B3LYP predicts that orthorhombic strontium tin selenide (SrSn₂Se₄) (space group Fdd2) (geometry optimized at the r²SCAN+rVV10 level) (remark: it relaxed far from the starting structure) has a calculated smallest valence-to-conduction band separation at the same k-point of 2.34 eV.

DFT-HSE06 gives orthorhombic zinc monoantimonide a B_0 of 54 GPa. Experiment gives it a bulk modulus of 54.8 GPa (roughly, at 300 K, from ultrasonic elastic constants).